Calculated properties

* Cr3Si-type V₃Ge: PET-OMat-S (machine-learned potential) V/N 13.5 A^3/atom [experiment: volume = 13.55 Å³/atom (diffraction)]
* cuprite-type silver oxide, -1% biaxial strain in the (001) plane: PET-OMat-S (machine-learned potential) V/N 18.6 A^3/atom [experiment: unstrained Ag2O (Pn-3m): volume = 17.50 Å³/atom (diffraction)]
* monoclinic MgH₄ZnO₄ (P2/m, No. 10), +2.4% biaxial strain in the (100) plane: MACE-MPA-0+D3(BJ) (machine-learned potential) V/N 8.4 A^3/atom
* trigonal W₄S₇Se (P3m1, No. 156), +0.8% uniaxial strain along [1-100]: GFN1-xTB (tight binding) V/N 17.3 A^3/atom
* orthorhombic MoWSe₆ (Pmma, No. 51): PET-OMAD-S (machine-learned potential) (remark: doubtful: it relaxed to a cell whose proportions differ from the given one's by over 8%) V/N 32.1 A^3/atom
* monoclinic MoWTe₄ (Cm, No. 8), -0.8% uniaxial strain along [010]: rev-vdW-DF2 V/N 25.5 A^3/atom
* zinc blende cadmium telluride: GGA-PBE V/N 35.9 A^3/atom [experiment: volume = 34.01 Å³/atom (diffraction)]
* HgCl (I4/mmm), -2% biaxial strain in the (100) plane: rev-vdW-DF2 V/N 27.4 A^3/atom [experiment: unstrained HgCl (I4/mmm): volume = 27.35 Å³/atom (diffraction)]
* tetragonal GeSc₂Se₂Te₂ (I4̄m2, No. 119): GGA-PBEsol V/N 25.6 A^3/atom
* hexagonal Sn₃C₂Ge (P6₃mc, No. 186), -2.25% biaxial strain in the (0001) plane: PET-OMat-S (machine-learned potential) V/N 20.1 A^3/atom
* tetragonal SrN₂ (strontium diazenide) (I4/mmm, No. 139): GGA-PBE V/N 15.6 A^3/atom
* tetragonal CuYLaS₄ (I4mm, No. 107), at 20 GPa: PET-MAD-S 1.6 (machine-learned potential) V/N 17.3 A^3/atom
* rhombohedral H₂TaNbO₆ (R3̄, No. 148): r2SCAN+rVV10 V/N 8.9 A^3/atom
* rock-salt GeSe (Fm-3m), at 2 GPa: PBE+SOC V/N 22.0 A^3/atom [experiment: GeSe (Pnma) at ambient pressure: volume = 22.57 Å³/atom (diffraction)]
* rock salt germanium carbide (Fm3̄m, No. 225): MACE-MPA-0 (machine-learned potential) V/N 11.0 A^3/atom
* rhombohedral FeTiLa₂O₆ (R3̄, No. 148), -2% biaxial strain in the (0001) plane: GGA-PBEsol V/N 11.8 A^3/atom
* RbFePO4 (P21): PBE+U V/N 16.3 A^3/atom
* tetragonal RuFeCr₂N (P4/mmm, No. 123), at 4.5 GPa: GGA-PBEsol V/N 10.3 A^3/atom
* cuprite (cuprous oxide): LDA V/N 12.1 A^3/atom [experiment: volume = 12.96 Å³/atom (diffraction)]
* monoclinic VTaTiSi₆ (P2, No. 3), +1% uniaxial strain along [010]: GGA-PBEsol V/N 13.7 A^3/atom
* monoclinic TiGeSi (C2/c, No. 15), +0.5% uniaxial strain along [100]: GGA-PBE V/N 15.2 A^3/atom
* L21 SnCo₂V: SevenNet-0 (machine-learned potential) V/N 13.7 A^3/atom [experiment: volume = 13.46 Å³/atom (diffraction)]
* L10 IrMn (P4/mmm): GGA-PBE V/N 13.3 A^3/atom [experiment: volume = 13.53 Å³/atom (diffraction)]
* rhombohedral CuAgBr₂ (R3m, No. 160), +1.5% uniaxial strain along [0001]: GGA-PBE V/N 27.0 A^3/atom